| crystal | space group | case | functional | cell volume per atom [Å3/atom] | measured |
|---|---|---|---|---|---|
| Pt2SSe3 | P-3m1 | 12% unlike-species pairs, P-3m1 ordering | PBE+D3(BJ) | 19.1 | - |
| ZnV2P4O14 | P-1 | - | SevenNet-l3i5 (machine-learned potential) | 12.3 | - |
| 2H-SiC | P63mc | at 5 GPa | GFN1-xTB (tight binding) | 11.1 | SiC (P63mc) at ambient pressure: volume = 10.34 Å³/atom (diffraction) |
| FePtNi2 | P2/m | (010) plane strained biaxially by +1.5% | PBEsol | 12.1 | - |
| CsCoTe2O8 | C2/m | - | PBE+U | 21.0 | - |
| FeCoNi | P3m1 | +2% strain applied along the [0001] axis | PBEsol | 10.7 | - |
| lithium orthoantimonate (Li3SbO4) | Pmn21 | - | PBEsol | 11.4 | Li3SbO4 (P2/c): volume = 9.49 Å³/atom (293 K, diffraction) |
| W2MoS6 | P3m1 | -3% biaxial strain in the (0001) plane | rVV10 | 17.8 | - |